Crystal; Symmetry; System; experiment; Functional; Remark; Result
SnMo3S7Se; P3m1; -; -; PET-OMat-S (machine-learned potential); doubtful: it includes the strain energy of another functional's geometry; ΔE_f -0.6 eV/atom
PbSnCaTe3; Imm2; -; -; r²SCAN; -; "a 4.559 angstrom; b-axis lattice constant 6.428 angstrom; unit cell dimension c 13.72 angstrom; calculated density 6.188 g/cm^3; mean nearest-neighbor separation 3.196 angstrom"
VGaLi2O4; I-4; -; -; LDA+U; -; CBM effective mass 0.89 mₑ
CoPt3; Pm-3m; +3% biaxial strain in the (001) plane, other dimensions held; -; r²SCAN; without LO-TO splitting; maximum zone-center phonon frequency (no LO-TO splitting) 173 1/cm
CsYTe2; R3m; -; -; PET-OMat-S+D3(BJ) (machine-learned potential); -; "min. optical phonon freq. at Γ (imag. as negative) 53.69 1/cm; directionally averaged lattice thermal conductivity κ_L at 300 K 1.823 W/(m·K); in-plane (⊥ c) lattice thermal conductivity at 300 K 2.043 W/(m·K); lattice thermal conductivity κ_L along c at 300 K 1.383 W/(m·K); mean κ_lat of the monoisotopic crystal at T = 300 K 1.829 W/(m·K)"
Al4NiAg3; P4/mmm; -; -; r²SCAN; -; calculated band gap E_g 0.0 eV
SnZnK2Te4; I-42m; -; -; GGA-PBEsol; doubtful; total (electronic + ionic) dielectric constant 13
LaAlPAs; R3m; -; -; r2SCAN+D3(BJ)-ATM; doubtful; harmonic mean of the directional hole effective masses 1.019 mₑ
Sn2ClF5; I4mm; on the lattice of Pb2ClF5; -; HSE; -; min. optical phonon freq. at Γ (imag. as negative) 22.07 1/cm
MoWV2; Fm-3m; external pressure of 1.5 GPa; -; PET-MAD-S 1.6 (machine-learned potential); without LO-TO splitting; maximum zone-center phonon frequency (no LO-TO splitting) 265 1/cm
HfZrO4; Pmn21; -; -; MACE-MPA-0 (machine-learned potential); -; ΔE_f -3.5 eV/atom
MoPt2-type Ni2V; -; under biaxial strain of -0.8% in the (001) plane; -; optB88-vdW; -; "DOS near E_F (about ±0.2 eV) 0.848 states/eV per atom; avg. Fermi velocity v_F 3.558 10⁵ m/s"
TiNbC; R3m; -; -; SOGGA; -; atomic volume 13 Å3/atom
FeB2; Pnma; -; FeB2 (P6/mmm): volume 8.12 Å³/atom (diffraction); GGA-PBEsol; -; atomic volume 7 Å3/atom
CdSnS2; P3m1; -; -; N12-SX; -; calculated smallest direct gap 1.789 eV
Zn4CdSTe4; I-4; -; -; HISS; -; calculated band gap E_g 2.5 eV